First-principles data

As measured, Na2Cd(SeO4)2·2H2O (P21/c) has a volume of 11.71 Å³/atom (diffraction). Na2Cd(SeO4)2·2H2O (P21/c) was studied in DFT (r2SCAN), where its average volume per atom equals 11.6 Å^3/atom.
Within r2SCAN+rVV10, Ba₂InAlTe₅ (Cmc2₁) is found to have a bulk modulus K of 33 GPa.